Computed values

With DFT (LDA), we obtain for a 2D slab of Bi$_2$SSe$_2$ (remark: doubtful) an E$_{vac}$ − E$_{VBM}$ of 6.51 eV.

Calculations on the (001) surface of Ti2Sn (space group I4/mmm) (18.0 Å film) with vdW-DF2 yield an E$_{vac}$ − E$_F$ of 2.82 eV.

With optB88-vdW, we obtain for the (100) facet of AuSnAs (space group C2, No. 5) (6.7 Å film) (remark: doubtful) an E$_{vac}$ − E$_F$ of 4.80 eV.

Calculations on the neutral Ti vacancy (site 3 of 3) in Ti$_4$VO$_8$ (space group C2/m, No. 12) (26-atom cell, from the pure elements) with BLYP (remark: doubtful: it includes the strain energy of another functional's geometry) yield a formation enthalpy of 2.98 eV.

With N12-SX, we obtain for Si replacing P in FePS (space group P2$_1$/c, No. 14) (25% Si) a calculated widest gap in the density of states around E$_F$ of 0.524 eV, a calculated highest occupied to lowest unoccupied eigenvalue gap of 0.524 eV, a total magnetic moment per cell of 1 μ_B and a largest local spin magnetic moment μ$_{spin}$ of 1.207 μ_B. In experiments on undoped FePS (arsenopyrite type, P21/c), the band gap is 0.25 eV (ceramic, thermal gap, from data above 500 K, resistivity versus temperature).

Calculations on the neutral Sn vacancy (site 2 of 3) in Ca$_2$IrSn$_8$ (space group P4/mmm, No. 123) (33-atom cell, from the pure elements) with PET-OMat-S (machine-learned potential) yield a formation enthalpy of 0.54 eV.

With HISS, we obtain for the (0001) facet of Ni$_3$Ge$_2$ (space group R$\bar{3}$m, No. 166) (12.2 Å film) an average DOS within approximately ±0.2 eV of the Fermi level of 0.380 states/eV per atom.

With r²SCAN-L, we obtain for HfSTe (space group P2$_1$/m, No. 11) a calculated highest occupied to lowest unoccupied eigenvalue gap of 0.093 eV.

Calculations on the (101) surface of Co4Pt5Cu (space group P4/mmm) (10.6 Å film) with DFT-HSE06 yield an E$_{vac}$ − E$_F$ of 4.69 eV.

With DFT-HSE06, we obtain for Ca substituting for Sr in SrPdSn3 (space group I4mm) (1 in 5) an average DOS within approximately ±0.4 eV of the Fermi level of 0.269 states/eV per atom.

Calculations on the (010) facet of Cd$_2$HgS$_2$Te (space group Imm2, No. 44) (12.9 Å film) with DFT-PBEsol yield a CBM depth below vacuum of 4.53 eV.

With DFT-r2SCAN, we obtain for the (001) facet of Ca$_2$In$_2$Bi$_3$ (space group C2/m, No. 12) (10.5 Å film) an average DOS within approximately ±0.2 eV of the Fermi level of 0.388 states/eV per atom.

With DFT-HSE06, we obtain for Sr$_2$Ir$_3$Rh (space group R$\bar{3}$m, No. 166) an average DOS within approximately ±0.4 eV of the Fermi level of 0.592 states/eV per atom.

Calculations on a neutral Zn-on-Co antisite defect in CoPtZn$_2$ (space group P4/mmm, No. 123) (32-atom cell, from the pure elements) with r²SCAN+rVV10 yield a formation enthalpy of -0.10 eV.

Calculations on Ta$_2$Nb$_4$CN$_5$ (space group P$\bar{6}$m2, No. 187) with DFT-HSE06 yield an average DOS within approximately ±0.4 eV of the Fermi level of 0.217 states/eV per atom.

With PET-MAD-S 1.6 (machine-learned potential), we obtain for Sc$_8$AgAu$_3$Hg$_2$Al$_2$ (space group Cm, No. 8) a volume per atom of 20.1 A^3/atom.

With HISS, we obtain for the (010) facet of Hg$_3$S$_2$Se (space group Cc, No. 9) (19.0 Å film) a CBM depth below vacuum of 5.13 eV.

With DFT-PBEsol, we obtain for Ga2Al2NP3 (space group Cm) an enthalpy of formation of -0.51 eV atom⁻¹.

Calculations on the (010) surface of AgInZrTe3 (space group P21/m) (4.1 Å film) with HISS yield a calculated min. direct gap of 1.861 eV.

Calculations on the (100) facet of Sr$_2$Pt$_2$In (space group C2/c, No. 15) (19.9 Å film) with r²SCAN+D3(BJ)-ATM yield an average DOS within approximately ±0.2 eV of the Fermi level of 0.443 states/eV per atom.

Calculations on orthorhombic LaGaO$_3$ (space group Pnma, No. 62) with GW (G₀W₀@r²SCAN) yield a calculated widest gap in the density of states around E$_F$ of 5.665 eV and a calculated highest occupied to lowest unoccupied eigenvalue gap of 5.665 eV. Measurements on LaGaO3 (Pnma) find a band gap of 4.4 eV.

Calculations on the (11-20) surface of Ti2WMoC4 (space group R3m) (7.6 Å film) with DFT (LDA) yield an E$_{vac}$ − E$_F$ of 4.15 eV.

Calculations on Sb replacing Te (next to 4 Cd) in MgCd$_5$Te$_6$ (space group P2, No. 3) (1 in 12) with DFT-r2SCAN yield a lattice parameter along the a axis of 6.505 Å, a b-axis length of 6.502 Å, a c-axis length of 10.44 Å, a doped-site bond distance d$_{avg}$, averaged over the 4 nearest neighbours of 2.781 Å and a ΔV$_{atom}$/V$_{atom}$ of -0.270 %.

With DFT-HSE06, we obtain for the (110) facet of Mg$_4$La$_2$PtAg (space group Amm2, No. 38) (7.8 Å film) an E$_{vac}$ − E$_F$ of 3.44 eV.

Calculations on Zn replacing Sc in rocksalt ScS (12.5% Zn) with PBEsol+D3(BJ) yield an average DOS within approximately ±0.4 eV of the Fermi level of 0.552 states/eV per atom.

Calculations on the (001) facet of Sc$_3$Se (space group Cmcm, No. 63) (12.7 Å film) with vdW-DF3-opt2 (remark: doubtful: it includes the strain energy of another functional's geometry) yield a surface energy per unit area of 1.57 J/m².

Calculations on the neutral Cd vacancy (next to 2 Se and 2 Te) in ordered Cd$_{0.5}$Zn$_{0.5}$Se$_{0.25}$Te$_{0.75}$ (space group Pm, No. 6) (32-atom cell, from the pure elements) with BEEF-vdW (remark: doubtful: it includes the strain energy of another functional's geometry) yield a formation enthalpy of 2.21 eV.

Calculations on BaCo$_2$F$_6$ (space group P$\bar{3}$1m, No. 162) with AM05 (remark: doubtful) yield a calculated widest gap in the density of states around E$_F$ of 1.059 eV.

With DFT-PBEsol, we obtain for the neutral Te vacancy (site 1 of 2) in La$_5$GaTe$_8$ (space group I$\bar{4}$, No. 82) (28-atom cell) an average outward movement of the atoms coordinating the defect site of 0.020 Å and a greatest distance moved by any host atom of 0.464 Å.

With r²SCAN+D3(BJ), we obtain for V$_4$AgS$_8$ (space group I$\bar{4}$m2, No. 119) a volume per atom of 17.3 A^3/atom.

With TPSS, we obtain for CdPbTa2O7 (space group Imma) (remark: doubtful: it includes the strain energy of another functional's geometry) an enthalpy of formation of -2.29 eV atom⁻¹.

With r²SCAN+SOC, we obtain for a neutral Se vacancy in Pd3Se2 (space group R32) (45-atom cell) an average DOS within approximately ±0.4 eV of the Fermi level of 0.457 states/eV per atom.